Computed values

r²SCAN+rVV10 predicts that rhombohedral Si5O(PO4)6 in R-3 has a bulk modulus of 89 GPa.

r²SCAN gives monoclinic Zn2Si2AsP3 in C2 a bulk modulus of 89 GPa.

r²SCAN predicts that monoclinic ReN2 in P21/c has a bulk modulus of 410 GPa.

r²SCAN gives trigonal K2In7 in P-3m1 a bulk modulus of 29 GPa.

r²SCAN predicts that rhombohedral Bi2MgTiO6 in R3 has a bulk modulus of 99 GPa.

r²SCAN predicts that monoclinic Sr2Al2SiO7 in P21 has a bulk modulus of 106 GPa.

r²SCAN+rVV10 gives MnNbOF5·4H2O in P21 a bulk modulus of 20 GPa.

r²SCAN+U+rVV10 predicts that monoclinic CoO2 in C2/m has a bulk modulus of 124 GPa.

r²SCAN gives trigonal MnCoGa in P3m1 a bulk modulus of 132 GPa.

r²SCAN+rVV10 gives trigonal Tl2BaTe2 in P-3m1 a bulk modulus of 21 GPa.

r²SCAN+rVV10 gives boehmite (AlO(OH)) in Cmc21 a bulk modulus of 118 GPa. In the lab, AlO(OH) (Pmn21) shows a bulk modulus of 152 GPa (powder, static compression).

r²SCAN+rVV10 predicts that tetragonal CaRu2As2 in I4/mmm has a bulk modulus of 111 GPa.